DFT results

DFT (r2SCAN) predicts that KLiCdO2 (P3m1, #156) has a crystal density of 4.363 g/cm³, an average distance from each atom to its closest neighbor of 2.233 Å, a lattice constant a of 3.487 Å, a lattice constant c of 6.883 Å and a mean distance d_avg of the 9 nearest atoms from the K site of 2.819 Å.

DFT (r2SCAN) gives RhPt3 (Pm-3m) (remark: doubtful) a crystal density of 19.18 g/cm³.

DFT (r2SCAN) gives PbGe3O8 (R-3, #148) a crystal density of 7.945 g/cm³, an average distance from each atom to its closest neighbor of 1.903 Å, a lattice constant a of 7.141 Å, a lattice constant c of 7.852 Å, a mean separation ⟨d⟩ between lead and its 6 closest neighbors of 2.236 Å and a mean separation ⟨d⟩ between germanium and its 6 closest neighbors of 1.924 Å.

DFT (r2SCAN) predicts that GeSb3 (R-3m, #166) has a crystal density of 6.282 g/cm³, an average distance from each atom to its closest neighbor of 2.744 Å, a lattice constant a of 8.311 Å, a lattice constant c of 11.61 Å, a mean separation ⟨d⟩ between antimony and its 3 closest neighbors of 2.822 Å and a mean separation ⟨d⟩ between germanium and its 3 closest neighbors of 2.744 Å.

DFT (r2SCAN) predicts that BaTiWO6 (P312, #149) has a crystal density of 5.783 g/cm³, an average distance from each atom to its closest neighbor of 2.010 Å, a lattice constant a of 5.207 Å, a lattice constant c of 5.686 Å and a mean distance d_avg of the 6 nearest atoms from the Ti site of 1.957 Å.

DFT (r2SCAN) predicts that Ca3In6Bi2Sb (C2/m, #12) has a crystal density of 6.737 g/cm³, an average distance from each atom to its closest neighbor of 3.245 Å, a lattice constant a of 12.17 Å, a lattice parameter b of 6.583 Å, a lattice constant c of 8.348 Å and a conventional unit cell angle β of 96.25 °.

DFT (r2SCAN) gives Cu2HfSTe2 (C2/m, #12) a crystal density of 7.067 g/cm³, an average distance from each atom to its closest neighbor of 2.479 Å, a lattice constant a of 19.54 Å, a lattice parameter b of 3.988 Å, a lattice constant c of 7.228 Å and a conventional unit cell angle β of 98.42 °.

rVV10 gives PbSbO2F (P2_1/m, #11) a crystal density of 6.832 g/cm³, an average distance from each atom to its closest neighbor of 2.181 Å, a lattice constant a of 6.003 Å, a lattice parameter b of 4.155 Å, a lattice constant c of 7.464 Å and a conventional unit cell angle β of 97.26 °.

DFT (r2SCAN) gives PtCu (Pm-3m, #221) a crystal density of 16.04 g/cm³, an average distance from each atom to its closest neighbor of 2.591 Å, a lattice constant a of 2.992 Å and a mean distance d_avg of the 8 nearest atoms from the Pt site of 2.591 Å. Experiment gives PtCu (hongshiite, R-3m) a density of 15.75 g/cm³.

DFT (r2SCAN) predicts that HfPdCuGe2 (I-4m2, #119) has a crystal density of 10.29 g/cm³, an average distance from each atom to its closest neighbor of 2.520 Å, a lattice constant a of 3.840 Å, a lattice constant c of 10.80 Å and a mean distance d_avg of the 5 nearest atoms from the Ge site of 2.431 Å.

DFT (r2SCAN) predicts that VW3 (Immm, #71) has a crystal density of 16.44 g/cm³, an average distance from each atom to its closest neighbor of 2.697 Å, a lattice constant a of 3.125 Å, a lattice parameter b of 4.421 Å, a lattice constant c of 8.813 Å and a smallest separation between any tungsten atom and another atom of 2.694 Å.

hybrid DFT (HSE06) predicts that AuCd2GaTe4 (I-42m, #121) has a crystal density of 6.375 g/cm³, an average distance from each atom to its closest neighbor of 2.710 Å, a lattice constant a of 6.405 Å, a lattice constant c of 12.72 Å and a mean distance d_avg of the 4 nearest atoms from the Au site of 2.767 Å.

DFT (r2SCAN) predicts that Rb4HgP2 (R-3m, #166) has a crystal density of 3.563 g/cm³, an average distance from each atom to its closest neighbor of 3.003 Å, a lattice constant a of 5.925 Å, a lattice constant c of 27.80 Å and a d_avg (Rb site to first-shell neighbours) of 3.796 Å.

DFT (r2SCAN) gives CuTe2 (copper ditelluride) (Pnnm, #58) a crystal density of 7.039 g/cm³, an average distance from each atom to its closest neighbor of 2.745 Å, a lattice constant a of 5.543 Å, a lattice parameter b of 6.720 Å, a lattice constant c of 4.038 Å and a d_avg (Te site to first-shell neighbours) of 2.745 Å.

DFT-PBEsol gives scheelite hafnium germanate a crystal density of 8.550 g/cm³, an average distance from each atom to its closest neighbor of 1.836 Å, a lattice constant a of 4.843 Å, a lattice constant c of 10.44 Å and a mean separation ⟨d⟩ between hafnium and its 8 closest neighbors of 2.176 Å. Measurements on it find a = 4.85, c = 10.5 Å (scheelite).

hybrid DFT (HSE06) gives HgZnCd2Te4 (Pmm2, #25) a crystal density of 6.176 g/cm³, an average distance from each atom to its closest neighbor of 2.755 Å, a lattice constant a of 4.559 Å, a lattice parameter b of 9.120 Å, a lattice constant c of 6.474 Å and a mean separation ⟨d⟩ between zinc and its 4 closest neighbors of 2.689 Å.

DFT (r2SCAN) gives IrPtGe4 (P4/mmm) a crystal density of 10.67 g/cm³, an average distance from each atom to its closest neighbor of 2.567 Å, a lattice constant a of 4.226 Å, a lattice constant c of 5.909 Å and a mean distance d_avg of the 8 nearest atoms from the Pt site of 2.596 Å.

DFT-PBEsol predicts that Na2MnO2 (P-3m1) has a crystal density of 3.118 g/cm³, an average distance from each atom to its closest neighbor of 2.181 Å, a lattice constant a of 3.111 Å, a lattice constant c of 8.445 Å and a mean distance d_avg of the 6 nearest atoms from the Mn site of 2.078 Å.

DFT (r2SCAN) predicts that Sc3TiAu4 (P4/mmm) has a crystal density of 10.69 g/cm³, an average distance from each atom to its closest neighbor of 2.892 Å, a lattice constant a of 3.375 Å, a lattice constant c of 13.23 Å and a d_avg (Au site to first-shell neighbours) of 3.086 Å.

DFT-PBEsol gives Nb3Mo3NiAl (Pmm2, #25) a crystal density of 8.779 g/cm³, an average distance from each atom to its closest neighbor of 2.541 Å, a lattice constant a of 4.950 Å, a lattice parameter b of 4.995 Å, a lattice constant c of 4.989 Å and a mean distance d_avg of the 12 nearest atoms from the Ni site of 2.779 Å.

rVV10 predicts that BiSb3S6 (Pm, #6) has a crystal density of 4.904 g/cm³, an average distance from each atom to its closest neighbor of 2.659 Å, a lattice constant a of 7.075 Å, a lattice parameter b of 3.982 Å, a lattice constant c of 9.516 Å and a conventional unit cell angle β of 104.5 °.

DFT-PBEsol gives defect chalcopyrite CdAl2S4 (I-4) a crystal density of 3.162 g/cm³, an average distance from each atom to its closest neighbor of 2.299 Å, a lattice constant a of 5.522 Å, a lattice constant c of 10.14 Å and a mean distance d_avg of the 4 nearest atoms from the Al site of 2.263 Å. In experiments on CdAl2S4 (I-4), the density is 3.06 g/cm³ (thiogallate) and a = 5.56, c = 10.3 Å.

DFT-PBEsol predicts that Ti2AgZn (I4/mmm, #139) has a crystal density of 7.165 g/cm³, an average distance from each atom to its closest neighbor of 2.760 Å, a lattice constant a of 3.903 Å, a lattice constant c of 8.182 Å and a mean distance d_avg of the 12 nearest atoms from the Ag site of 2.805 Å.

DFT (r2SCAN) gives Ta2Ti2Ir3Rh (Fmmm, #69) a crystal density of 15.37 g/cm³, an average distance from each atom to its closest neighbor of 2.744 Å, a lattice constant a of 7.322 Å, a lattice parameter b of 8.179 Å, a lattice constant c of 8.209 Å and a mean distance d_avg of the 12 nearest atoms from the Ti site of 2.797 Å.

DFT (r2SCAN) predicts that half-Heusler LiMgP has a crystal density of 1.936 g/cm³, an average distance from each atom to its closest neighbor of 2.588 Å, a lattice constant a of 5.977 Å and a mean distance d_avg of the 8 nearest atoms from the P site of 2.588 Å. In experiments on LiMgP (F-43m), a = 6.021 Å (experimental value quoted from Pearson's Handbook).

DFT (r2SCAN) predicts that MgZn3S4 (Pmm2, #25) has a crystal density of 3.562 g/cm³, an average distance from each atom to its closest neighbor of 2.348 Å, a lattice constant a of 3.854 Å, a lattice parameter b of 7.724 Å, a lattice constant c of 5.460 Å and a mean distance d_avg of the 4 nearest atoms from the S site of 2.364 Å.

DFT (r2SCAN) gives MoAl (P4/nmm) a crystal density of 6.703 g/cm³, an average distance from each atom to its closest neighbor of 2.687 Å, a lattice constant a of 3.214 Å, a lattice constant c of 5.896 Å and a mean distance d_avg of the 14 nearest atoms from the Mo site of 2.878 Å.

DFT (r2SCAN) gives Ti3CuB4 (Pmmm, #47) a crystal density of 5.245 g/cm³, an average distance from each atom to its closest neighbor of 2.032 Å, a lattice constant a of 3.013 Å, a lattice parameter b of 3.277 Å, a lattice constant c of 8.026 Å and a mean distance d_avg of the 2 nearest atoms from the Cu site of 2.232 Å.

hybrid DFT (HSE06) gives NaTe (C2/m, #12) a crystal density of 4.065 g/cm³, an average distance from each atom to its closest neighbor of 2.991 Å, a lattice constant a of 6.619 Å, a lattice parameter b of 6.380 Å, a lattice constant c of 6.501 Å and a conventional unit cell angle β of 116.3 °.

DFT (r2SCAN) gives AuAlSeS (P-1, #2) a crystal density of 6.783 g/cm³, an average distance from each atom to its closest neighbor of 2.395 Å, a lattice constant a of 3.681 Å, a lattice parameter b of 6.298 Å, a lattice constant c of 7.541 Å and a mean separation ⟨d⟩ between sulfur and its 4 closest neighbors of 2.435 Å.

DFT-PBEsol gives MnCo7 (P4/mmm, #123) a crystal density of 9.316 g/cm³, an average distance from each atom to its closest neighbor of 2.437 Å, a lattice constant a of 4.902 Å, a lattice constant c of 6.935 Å and a mean distance d_avg of the 12 nearest atoms from the Co site of 2.451 Å.

DFT (r2SCAN) gives beta-tungsten (biaxially strained by -1.2% in the (110) plane) a crystal density of 19.18 g/cm³, an average distance from each atom to its closest neighbor of 2.586 Å, a minimum first-shell coordination distance d_min of W of 2.496 Å, a longest center-to-vertex distance in the W coordination polyhedron of 3.109 Å and an out-of-plane strain ε⊥ for the (110) orientation of 1.094 %. Experimentally, unstrained W (β-W (A15), Pm-3n) has a density of 19 g/cm³ (X-ray density from lattice constant).